{"formula": "Sr₂As₂O₂S₃", "sg": "C2/m", "xc": "DFT (LDA)", "remark": "doubtful: it includes the strain energy of another functional's geometry", "formation enthalpy [eV atom⁻¹]": -1.72}
{"formula": "MgGeP₂", "sg": "I4̄2d", "case": "(001) plane strained biaxially by +1%", "xc": "PET-OMat-S (machine-learned potential)", "energy relative to the unstrained structure [meV/atom]": 1.176, "half-trace of the in-plane stress tensor (compression negative) [GPa]": 0.808}
{"formula": "CuV₃O₈", "sg": "C2/m", "xc": "DFT (LDA)", "remark": "doubtful: it includes the strain energy of another functional's geometry", "formation enthalpy [eV atom⁻¹]": -2.28}
{"formula": "VNiCoGa", "sg": "F4̄3m", "case": "lattice parameters set to VIrCoGa values", "xc": "DFT-PBEsol", "DOS within ~0.2 eV of E_F [states/eV per atom]": 1.236, "average v_F [10⁵ m/s]": 1.663, "spin polarization ratio near the Fermi energy [%]": -30.09, "maximum spin magnetic moment on a single atom [μB]": 0.729}
{"formula": "V₅Pd", "sg": "C2/m", "case": "(001) plane strained biaxially by -1.5%", "xc": "DFT-PBEsol", "volume [Å3/atom]": 13.0}
{"formula": "MgGeS₃", "sg": "Pnma", "xc": "SG4", "volume [Å3/atom]": 17.8}
{"formula": "LaNiAs2", "sg": "P4/nmm", "case": "-1% biaxial strain in the (001) plane", "xc": "DFT (r2SCAN)", "unit cell dimension a [angstrom]": 3.974, "length of lattice vector c [angstrom]": 10.27, "ρ [g/cm3]": 7.114, "avg. NN distance r_NN [angstrom]": 2.667, "distance from lanthanum to the closest atom in its first coordination shell [angstrom]": 3.138, "longest center-to-vertex distance in the La coordination polyhedron [angstrom]": 3.328}
{"formula": "Zr4Te5S", "sg": "C2/m", "xc": "BEEF-vdW", "remark": "doubtful", "DOS within ~0.2 eV of E_F [states/eV per atom]": 0.371}
{"formula": "TiCo₅Al₄", "sg": "P4/mmm", "xc": "DFT-PBEsol", "volume [Å3/atom]": 11.6}
{"formula": "C₄Cl₆Ge₂O₄Ru", "sg": "P2₁/c", "case": "under 2 GPa", "xc": "optPBE-vdW", "remark": "doubtful", "effective mass of electrons [m_0]": 7.16}
{"formula": "CaTlO₆I", "sg": "P312", "xc": "DFT-PBEsol", "volume [Å3/atom]": 14.1}
{"formula": "C₂₂H₁₄N₂", "sg": "P2₁/c", "experiment": "volume 9.59 Å³/atom (293 K, diffraction)", "xc": "r2SCAN+D3(BJ)", "volume [Å3/atom]": 9.1}
{"formula": "WFe₃Ni₄", "sg": "I4/mmm", "xc": "MS-PBEl", "magnetization M [μ_B/atom]": 1.06}
{"formula": "In2B2PSb3", "sg": "R3m", "xc": "mBEEF", "DOS within ~0.4 eV of E_F [states/eV per atom]": 0.335}
{"formula": "ThCr2Si2-type NpCo₂Si₂", "xc": "DFT-PBEsol", "calculated energy band gap [eV]": 0.00}
{"formula": "Mg4Pt2PdZn", "sg": "R-3m", "xc": "DFT-PBEsol", "K_0 [GPa]": 104}
{"formula": "W2Se", "sg": "C2/m", "xc": "DFT-PBEsol", "formation enthalpy [eV atom⁻¹]": 0.08}
{"formula": "Ta₇Ni", "sg": "I4/mmm", "xc": "PET-OMat-S (machine-learned potential)", "volume [Å3/atom]": 17.4}
{"formula": "Sc₄SnSe₃", "sg": "Cmmm", "case": "lattice parameters set to Sc₄GeSe₃ values", "xc": "hybrid DFT (HSE06)", "DOS within ~0.2 eV of E_F [states/eV per atom]": 0.287, "Hill-averaged shear modulus G_H [GPa]": 55.62, "Hill Young's modulus E_H [GPa]": 140.4, "polycrystalline Poisson's ratio ν (Hill average)": 0.262, "longitudinal wave velocity of the polycrystalline aggregate [km/s]": 5.633, "isotropic aggregate V_S [km/s]": 3.200}
{"formula": "RhSbTe", "sg": "Pmn2₁", "xc": "AM05", "DOS within ~0.2 eV of E_F [states/eV per atom]": 0.177}
{"formula": "SbAl₄N₂As₃", "sg": "I4̄m2", "xc": "WC", "remark": "doubtful: it includes the strain energy of another functional's geometry", "formation enthalpy [eV atom⁻¹]": -0.39}
{"formula": "Pt₂SnGeSe₂", "sg": "P2₁", "case": "(001) plane strained biaxially by -4.5%", "xc": "hybrid DFT (HSE06)", "unit cell dimension a [angstrom]": 5.881, "lattice constant b [angstrom]": 5.853, "length of lattice vector c [angstrom]": 6.392, "ρ [g/cm3]": 11.17, "avg. NN distance r_NN [angstrom]": 2.464, "distance from platinum to the closest atom in its first coordination shell [angstrom]": 2.439}
{"formula": "MgBeZn₄Se₆", "sg": "P3m1", "xc": "SevenNet-0 (machine-learned potential)", "K_0 [GPa]": 59}
{"formula": "NbVN", "sg": "P4/nmm", "xc": "hybrid DFT (HSE06)", "DOS within ~0.2 eV of E_F [states/eV per atom]": 0.298, "Hill-averaged shear modulus G_H [GPa]": 147.0, "Hill Young's modulus E_H [GPa]": 378.4, "elastic stiffness c12 [GPa]": 201.9, "elastic stiffness c13 [GPa]": 205.1, "elastic stiffness c33 [GPa]": 439.9}